First-principles data

Q: What does HSE give for a (010)-oriented surface of Ba2Se3 [Cmc21, no. 36] (8.8 Å film)?
A: The electron affinity is 3.48 eV.

Task: estimate the HSE result for a Cd_{Sn} center in Cu5Sn [F-43m, no. 216] (1 in 4).
Answer: density of states within about 0.4 eV of the Fermi level 0.302 states/eV per atom

Q: What does HSE give for a (10-10)-oriented surface of CaPt2In [P63/mmc, no. 194] (11.8 Å film)?
A: The density of states within about 0.2 eV of the Fermi level is 0.297 states/eV per atom.

Task: estimate the GGA-PBEsol result for a (110)-oriented surface of NaCl-type SnAs (8.1 Å film).
Answer: surface energy 0.59 J/m²

Q: What does r²SCAN give for CaRh6As4 [P-6m2, no. 187]?
A: The lattice constant a is 7.226 Å and the lattice constant c is 3.775 Å.
Experimentally, it has a = 7.201, c = 3.755 Å (diffraction).

Q: What does PET-OMat-S (machine-learned potential) give for the (110) surface of La5As4S [I4/mmm] (12.1 Å film)?
A: The surface energy is 0.56 J/m².

Q: What does r²SCAN give for the (100) surface of LaNbPO [P4/nmm] (8.0 Å film)?
A: The surface energy is 1.48 J/m².

Q: What does GGA-PBEsol give for Ti6GaC [R-3, no. 148] (remark: without LO-TO splitting)?
A: The top optical phonon is 660 cm⁻¹.

Task: estimate the PET-OMat-S (machine-learned potential) result for a Ga_{Ge} center (3-fold site) in Co2Hf3Ge4 [C2/m, no. 12] (1 in 16).
Answer: substitution energy 0.19 eV

Task: estimate the r²SCAN result for a Te_{Br} center (6-fold site) in ordered Rb0.5Li0.5Br [P4/nmm, no. 129] (1 in 16) (remark: doubtful: the cell's symmetry or starting geometry may have kept it from a lower structure).
Answer: substitution energy 3.33 eV

Task: estimate the r²SCAN+SOC result for a (11-20)-oriented surface of Ga3B2P3Sb2 [R3m, no. 160] (5.6 Å film) (remark: doubtful: it includes the strain energy of another functional's geometry).
Answer: surface energy 0.59 J/m²

Q: What does HSE give for a Li_{Zn} center (site 1 of 3) in CaZn7O8 [P3m1, no. 156] (14.3% Li) (remark: doubtful: the moment doesn't fit the electron count, so bands are partly filled on this k-mesh)?
A: The calculated widest gap near the Fermi level is 2.898 eV, the calculated gap between filled and empty levels is 0.000 eV, the net spin moment of the cell is 0.833 μB and the largest spin moment on one atom is 0.131 μB.

Q: What does r²SCAN+D4 give for a (001)-oriented surface of Sr5Ca2 [C2/m, no. 12] (9.1 Å film)?
A: The density of states within about 0.2 eV of the Fermi level is 1.278 states/eV per atom.

Q: What does r²SCAN+SOC give for a Co_{Ta} center in Ta2Si [I4/mcm, no. 140] (1 in 16)?
A: The density of states within about 0.4 eV of the Fermi level is 0.530 states/eV per atom.

Task: estimate the HSE result for an As_{Ge} center (site 1 of 3) in ordered Zr0.5Ti0.5NiGe2 [P4mm, no. 99] (1 in 16).
Answer: density of states within about 0.4 eV of the Fermi level 0.486 states/eV per atom

Task: estimate the GGA-PBEsol result for Mn3Pd7 [C2/m] (remark: not the ground state).
Answer: lattice constant a 13.93 Å, lattice constant b 3.901 Å, lattice constant c 5.426 Å, density 10.53 g/cm³, mean distance to the nearest neighbour 2.653 Å and β of the conventional cell 103.4 °

Task: estimate the TPSS result for an In_{Si} center in ZrPtSi [Pnma, no. 62] (1 in 8).
Answer: calculated gap between filled and empty levels 0.000 eV

Task: estimate the SevenNet-l3i5 (machine-learned potential) result for a (100)-oriented surface of Cu8Sn [I4/mmm, no. 139] (7.8 Å film).
Answer: surface energy 1.50 J/m²

Task: estimate the r²SCAN+D3(BJ) result for a free-standing 2D crystal of ZrSnSe4 [Pmn21, no. 31] (3 layers).
Answer: density of states within about 0.2 eV of the Fermi level 0.186 states/eV per atom

Task: estimate the HSE result for a Cu_{Nb} center in NbS [P3m1, no. 156] (1 in 18).
Answer: density of states within about 0.4 eV of the Fermi level 0.455 states/eV per atom

Q: What does BEEF-vdW give for a H_{i}^0 center in TaW3N4 [Pmm2, no. 25] (32-atom cell)?
A: The density of states within about 0.4 eV of the Fermi level is 0.417 states/eV per atom.

Q: What does GGA-PBEsol give for the (001) surface of ReSeTe [F-43m] (15.3 Å film)?
A: The surface energy is 0.63 J/m².

Task: estimate the HSE result for a Ga_{Si} center in LiNi2Si [Fm-3m, no. 225] (1 in 8).
Answer: substitution energy 0.58 eV

Q: What does SevenNet-l3i5 (machine-learned potential) give for ordered Zn0.5Hg0.5S0.75Se0.25 [Pm, no. 6]?
A: The shear modulus (Hill average) is 18.07 GPa, the Young's modulus (Hill average) is 48.75 GPa, the highest zone-centre vibration of the computed cell is 285.1 cm⁻¹, the Poisson's ratio (Hill average) is 0.349, the longitudinal speed of sound in a polycrystal is 3.583 km/s and the transverse speed of sound in a polycrystal is 1.726 km/s.